| Formula | Symmetry | Functional | V/N [Å^3/atom] | experiment |
|---|---|---|---|---|
| potassium scandium plutonium sulfide (K<sub>3</sub>Sc<sub>2</sub>PuS<sub>6</sub>) | C2/m | DFT (r2SCAN) | 24.5 | - |
| barium vanadium selenide (BaVSe<sub>3</sub>) | Cmc2<sub>1</sub> | r2SCAN+rVV10 | 25.0 | BaVSe3 (P63/mmc): volume = 24.87 Å³/atom (diffraction) |
| Pt<sub>9</sub>In<sub>2</sub>Ga intermetallic | P4/mmm | DFT (r2SCAN) | 15.8 | - |
| Au<sub>5</sub>Zn<sub>3</sub> intermetallic | P4/mmm | DFT (r2SCAN) | 16.1 | - |
| calcium carbodiimide (CaCN<sub>2</sub>) | Pnma | DFT (r2SCAN) | 14.0 | CaCN2 (R-3m): volume = 14.54 Å³/atom (diffraction) |
| thallium tetrathiophosphate (Tl<sub>3</sub>PS<sub>4</sub>) | Pnma | r2SCAN+rVV10 | 26.5 | volume = 26.53 Å³/atom (diffraction) |
| Fe<sub>5</sub>Al intermetallic | Cmmm | DFT (r2SCAN) | 12.1 | - |
| BaMgCu intermetallic | I4/mmm | DFT (r2SCAN) | 31.3 | - |
| AuZn<sub>5</sub>Ga<sub>2</sub> intermetallic | Cm | DFT (r2SCAN) | 16.7 | - |
| Zr4GeTe4 | C2/m | r2SCAN+rVV10 | 26.0 | - |
| calcium rhodium boride (CaRh<sub>4</sub>B) | P6/mmm | DFT (r2SCAN) | 15.1 | - |
| bismuth indium telluride (Bi<sub>3</sub>InTe<sub>4</sub>) | Pm | r2SCAN+rVV10 | 33.9 | - |
| Ag2Sn3Se4 | C2/m | r2SCAN+rVV10 | 24.7 | - |
| BiCaBS<sub>4</sub> | C2/m | r2SCAN+rVV10 | 23.1 | - |
| Y<sub>3</sub>MgIn<sub>2</sub> intermetallic | Cmmm | DFT (r2SCAN) | 26.7 | - |
| Cu<sub>2</sub>TlBr<sub>2</sub>Cl | Cmcm | r2SCAN+rVV10 | 24.9 | - |
| CaZrAu2Ga2 | P-6m2 | DFT (r2SCAN) | 20.2 | - |
| yttrium iron carbide (Y<sub>2</sub>Fe<sub>17</sub>C<sub>2</sub>) | C2/m | DFT (r2SCAN) | 12.8 | - |
| MgAu<sub>3</sub>Zn<sub>2</sub> intermetallic | P4/mmm | DFT (r2SCAN) | 16.2 | - |
| Ba<sub>2</sub>O<sub>2</sub>H<sub>2</sub>BrCl | P3m1 | DFT (r2SCAN) | 22.9 | - |
| cesium rubidium gold arsenide (CsRbAuAs) | P2<sub>1</sub>/m | r2SCAN+rVV10 | 33.7 | - |
| Eu<sub>3</sub>Ge<sub>2</sub>As<sub>4</sub> | P2<sub>1</sub>/c | r2SCAN+rVV10 | 25.3 | - |
| BiSr<sub>2</sub>SbO<sub>6</sub> | Pn-3 | DFT (r2SCAN) | 14.9 | - |
| Ca2Pd5Zn2Sb | P4/mbm | DFT (r2SCAN) | 17.9 | - |
| C<sub>13</sub>H<sub>17</sub>BO<sub>3</sub> | P-1 | r2SCAN+rVV10 | 9.0 | - |
| lanthanum manganese germanide (La<sub>2</sub>Mn<sub>3</sub>Ge<sub>5</sub>) | Ibam | DFT (r2SCAN) | 19.6 | - |
| Y<sub>2</sub>SiSe | C2/c | DFT (r2SCAN) | 24.8 | - |
| LiTlN<sub>2</sub>O<sub>6</sub> | C2/c | DFT (r2SCAN) | 13.1 | - |
| Tl2US4 | Pbam | r2SCAN+rVV10 | 27.4 | - |
| BaNaIF<sub>2</sub> | P4mm | r2SCAN+rVV10 | 27.0 | - |
| V<sub>7</sub>Ru<sub>5</sub> intermetallic | Cmmm | DFT (r2SCAN) | 13.3 | - |
| Ag2TaV2Se6 | C2/m | DFT (r2SCAN) | 21.4 | - |